At the LAK level, GaAl3N4 (space group P3m1) (-1.6% uniaxial strain along [0001]) shows a cell volume per atom of 10.7 Å³ per atom.
At the PET-OMat-S (machine-learned potential) level, Mn3S4 (space group Fd-3m) (remark: not the ground state) shows a cell volume per atom of 18.6 Å³ per atom.
According to PBEsol, hafnium tungsten carbide (HfWC2) (space group P4/mmm) has a cell volume per atom of 11.1 Å³ per atom.
According to PBE, PdMg (space group P4/mmm) has a cell volume per atom of 16.1 Å³ per atom. Experimentally, PdMg (Pm-3m) has a volume of 15.19 Å³/atom (diffraction).
At the PBEsol level, rubidium silver oxide (RbAgO) (space group I4/mmm) (-1.5% biaxial strain in the (100) plane) shows a cell volume per atom of 23.4 Å³ per atom. Experimentally, unstrained RbAgO (I4/mmm) has a volume of 23.74 Å³/atom (diffraction).
At the PET-OMat-S (machine-learned potential) level, MoHfC2O8 (space group I-4m2) (at 1.5 GPa) shows a cell volume per atom of 9.4 Å³ per atom.
At the SevenNet-0 (machine-learned potential) level, indium aluminum selenide (InAlSe3) (space group C2/m) (+1.5% uniaxial strain along [100]) shows a cell volume per atom of 25.1 Å³ per atom.
At the PET-OMat-S (machine-learned potential) level, yttrium iron silicide (YFe2Si2) (space group I4/mmm) (+2% biaxial strain in the (001) plane) shows a cell volume per atom of 15.2 Å³ per atom.
At the MACE-MPA-0 (machine-learned potential) level, TiRuO4 (space group Pmn21) (-0.75% uniaxial strain along [001]) shows a cell volume per atom of 10.9 Å³ per atom.
According to PBEsol, LiScTaS4 (space group P2/m) has a cell volume per atom of 18.4 Å³ per atom.
According to vdW-DF2, intermetallic CuPt (space group P4/mmm) (at 3 GPa) has a cell volume per atom of 15.1 Å³ per atom.
At the r²SCAN level, intermetallic WFe2Al (space group Fm-3m) (remark: not the ground state) shows a cell volume per atom of 12.3 Å³ per atom.